First-principles data

rutile RuO₂; BEEF-vdW (remark: without LO-TO splitting); top optical phonon: 660 cm⁻¹ [experiment: highest zone-centre phonon = 715 cm⁻¹ (rutile, B2g, highest of Raman-active modes only, Raman scattering)]
wurtzite CdSe in P63mc, on the r2SCAN+rVV10 structure; r2SCAN+rVV10 with independent particles and HSE06's gap, where absorption reaches 1 per μm; theoretical optical gap: 1.62 eV [experiment: band gap = 1.7 eV (hexagonal)]
beta-UO₃; revPBE (remark: it relaxed far from the starting structure); theoretical band gap: 1.63 eV [experiment: band gap = 2.17 eV (experimental value quoted from Idriss)]
AlB2-type ScB₂; HSE06+D3; isotropic shear modulus: 230 GPa; isotropic Young's modulus: 508 GPa; isotropic Poisson's ratio: 0.103; elastic constant C11: 567 GPa; elastic constant C12: 46.1 GPa; elastic constant C13: 67.2 GPa [experiment: Young's modulus = 480 GPa (experiment quoted from Levchenko et al.)]
hexagonal WC in P-6m2; RPBE; isotropic shear modulus: 274 GPa; isotropic Young's modulus: 661 GPa; isotropic Poisson's ratio: 0.205; elastic constant C11: 681 GPa; elastic constant C12: 222 GPa; elastic constant C13: 164 GPa [experiment: shear modulus = 304 GPa (polycrystal, ultrasonic velocities to 14 GPa), Young's modulus = 717 GPa, Poisson's ratio = 0.21 (ceramic, typical value), C11 = 720 GPa (single crystal, ultrasonic pulse-echo), C12 = 254 GPa (single crystal), C13 = 267 GPa (single crystal)]
delafossite AgInO2 in R-3m; r2SCAN; energy of formation: -1.24 eV per atom
fluorite UO₂; r2SCAN+rVV10 (remark: in its own antiferromagnetic order); net moment: 0.00 μB per atom
ThO2 in Fm-3m; SCAN; volume: 14.6 Å³ per atom [experiment: volume = 14.57 Å³/atom (diffraction)]
rhombohedral LiNbO₃ in R3c, No. 161; HSEsol; elastic constant C33: 258 GPa; elastic constant C44: 66.6 GPa; elastic constant C66: 77.9 GPa [experiment: C33 = 245 GPa (single crystal, constant field), C44 = 60 GPa (single crystal), C66 = 72.1 GPa (on a single crystal)]
CaB₃O₃(OH)₅·4H₂O in P2₁/c, No. 14; LAK; bulk modulus: 34 GPa
T′-Nd₂CuO₄; rev-vdW-DF2; energy of formation: -2.74 eV per atom
cubic Laves phase LuFe₂; rVV10; energy of formation: -0.18 eV per atom
skutterudite CeOs₄P₁₂; r2SCAN; volume: 15.6 Å³ per atom
filled skutterudite LaFe₄Sb₁₂; HSE06; spin moment of Fe: 2.15 μB
LuPd₃ in Pm-3m, No. 221; PET-MAD (a learned potential that was trained on r2SCAN), at its own relaxed structure and not DFT's; energy of formation: -0.95 eV per atom
C14 GdRu₂; LDA; net moment: 2.29 μB per atom [experiment: saturation moment per atom = 2.12 μB (C14)]